At the r2SCAN+rVV10 level, Ba2Bi2O5 (C2/c) shows a heat of formation of -2.09 eV per atom.
According to r2SCAN+U, β-manganese dioxide has a heat of formation of -1.84 eV per atom. In the lab, it shows a formation enthalpy of -520 kJ/mol (298 K, Kubaschewski thermochemical tables).
According to r2SCAN+rVV10, MgZn2(CO3)3 (C2/c) has a heat of formation of -1.84 eV per atom.
At the r2SCAN+rVV10 level, Rb3BrCl2 (P4/mmm) shows a heat of formation of -2.18 eV per atom.
At the r2SCAN level, sodium alanate (I4_1/a) shows a heat of formation of -0.21 eV per atom. When it is measured, the formation enthalpy is -115.5 kJ/mol, or -0.1995 eV/atom (298 K).
At the r2SCAN level, Rb2Li3InO4 (Ibam) shows a heat of formation of -1.74 eV per atom.
At the r2SCAN level, Mo2CuAl5H (Pmm2) shows a heat of formation of -0.21 eV per atom.
According to r2SCAN, Ta2CSb2 (P-3m1) has a heat of formation of -0.33 eV per atom.
According to PBE, tetragonal tungsten disilicide (I4/mmm) has a heat of formation of -0.34 eV per atom. Measurements on it find a formation enthalpy of -91.8 kJ/mol.
According to r2SCAN, Zr2Nb3Si3 (P6_3/mcm) has a heat of formation of -0.56 eV per atom.
At the r2SCAN+rVV10 level, WTc2Ga (Fm-3m) shows a heat of formation of -0.18 eV per atom.
At the r2SCAN+D4 level, hafnium nitride bromide (P4/nmm) shows a heat of formation of -1.83 eV per atom.
According to r2SCAN, ScVGe (I4/mmm) has a heat of formation of -0.65 eV per atom.
At the r2SCAN+rVV10 level, LaAuC (C2/m) shows a heat of formation of -0.47 eV per atom.
According to r2SCAN+rVV10, lanthanum oxyselenide (P-3m1) has a heat of formation of -3.44 eV per atom.
At the r2SCAN+rVV10 level, KPrTe2 (R-3m) shows a heat of formation of -1.68 eV per atom.
According to rev-vdW-DF2, chalcopyrite zinc silicon phosphide (I-42d) has a heat of formation of -0.33 eV per atom. As measured, it has a formation enthalpy of -123.9 kJ/mol.
At the r2SCAN+rVV10 level, Sr9Sb2Se6 (P-31m) shows a heat of formation of -1.97 eV per atom.
At the PBE level, SrLa4Y5 (P-6m2) shows a heat of formation of 0.03 eV per atom.
According to PBE, La3ThN4 (Pm-3m) has a heat of formation of -1.36 eV per atom.
At the r2SCAN+rVV10 level, K3Cu3Sb2 (R-3m) shows a heat of formation of -0.27 eV per atom.
At the r2SCAN+U level, CoV2O7 (R-3) shows a heat of formation of -1.80 eV per atom.
At the r2SCAN level, PuNi2Al (R-3m) shows a heat of formation of -0.29 eV per atom.
According to r2SCAN+rVV10, Tl2TaOF5 (Cm) has a heat of formation of -2.81 eV per atom.